First-principles data

| Formula | Symmetry | Theory | Result | observed |
|---|---|---|---|---|
| GaAlP₂ | R3m, rhombohedral | r2SCAN | volume per atom 20.4 A^3/atom | - |
| SiSe₂F₅ | C2/m, monoclinic | rVV10 | electronic DOS in a window of about ±0.4 eV centered on the Fermi energy 0.155 states/eV per atom; modulus of rigidity (Hill average) 17.04 GPa; aggregate Young's modulus Y (VRH) 44.19 GPa; Poisson's ratio (Voigt–Reuss–Hill average) 0.296 | - |
| SrCu2 | P6/mmm | LDA | formation enthalpy -0.02 eV per atom | - |
| Lu₂AlSi₂ | Immm, orthorhombic | PET-OMat-S (machine-learned potential) | volume per atom 19.3 A^3/atom | volume = 19.07 Å³/atom (diffraction) |
| LaMnSbO₆ | P312, trigonal | LDA | largest on-site spin moment 2.866 μB | - |
| La₂LuAlS₆ | R3, rhombohedral | PBEsol | min. optical phonon freq. at Γ (imag. as negative) 70.64 1/cm; mean high-frequency relative permittivity 7.568; polarization-averaged long-wavelength refractive index 2.751; birefringence (ne − no) -0.062 | - |
| LaAuN | P4/nmm, tetragonal | PET-MAD-S 1.6 (machine-learned potential) | formation enthalpy -1.03 eV per atom | - |
| Ti₇TaC₄ | R3m, rhombohedral | MACE-MPA-0 (machine-learned potential) | bulk modulus B 152 GPa | - |